Task: estimate the r²SCAN+D3(BJ) result for InTaO4 (space group C2/m) (+1.5% uniaxial strain along [010]).
Answer: atomic volume 14.2 Å3/atom
Experimentally, unstrained InTaO4 (P2/c) has a volume of 11.98 Å³/atom (diffraction).

Task: estimate the LDA result for AsNiTe (space group Pmn21).
Answer: atomic volume 18.5 Å3/atom

Task: estimate the PET-OMat-S (machine-learned potential) result for δ-Al3Ni2.
Answer: atomic volume 13.8 Å3/atom

Task: estimate the r2SCAN result for BaI6KRbSr (space group R3).
Answer: atomic volume 51.9 Å3/atom

Task: estimate the MS-B86bl result for rock-salt TiC (space group Fm-3m) (+0.5% uniaxial strain along [110]).
Answer: atomic volume 10.2 Å3/atom
When unstrained TiC (Fm-3m) is measured, the volume is 10.13 Å³/atom (diffraction).

Task: estimate the r2SCAN result for Rh2ScZr (space group Fm-3m).
Answer: atomic volume 17.2 Å3/atom

Task: estimate the SevenNet-l3i5 (machine-learned potential) result for Cs2H6GeO6 (space group R-3) (remark: doubtful: it relaxed to a cell whose proportions differ from the given one's by over 8%).
Answer: atomic volume 13.3 Å3/atom

Q: What does BEEF-vdW give for Au3Ta (space group P4/mmm)?
A: The atomic volume is 18.2 Å3/atom.

Task: estimate the SevenNet-l3i5 (machine-learned potential) result for ScTi (space group P-3m1) (periodic 4/4 multilayer).
Answer: atomic volume 20.5 Å3/atom

Task: estimate the PBEsol result for F6Na2Zr (space group P-31m).
Answer: atomic volume 14.1 Å3/atom
Experimentally, F6Na2Zr (P21/c) has a volume of 13.34 Å³/atom (diffraction).

Q: What does vdW-DF3-opt2 give for Ca2Ag3Au3Ga4 (space group Imm2)?
A: The atomic volume is 19.5 Å3/atom.

Task: estimate the PET-OMat-S (machine-learned potential) result for Cs2KRhCl6 (space group Fm-3m).
Answer: atomic volume 31.5 Å3/atom

Q: What does PET-OMAD-S (machine-learned potential) give for Cd2Mg2STe3 (space group P3m1)?
A: The atomic volume is 31.0 Å3/atom.

Q: What does SG4 give for Sn2C (space group I-4m2)?
A: The atomic volume is 21.3 Å3/atom.

Q: What does PET-OMat-S (machine-learned potential) give for RuCu (space group I41/amd)?
A: The atomic volume is 12.9 Å3/atom.

Task: estimate the r²SCAN+D3(BJ)-ATM result for Al2O6W (space group P-31m) (-3.6% (0001) biaxial strain).
Answer: atomic volume 8.8 Å3/atom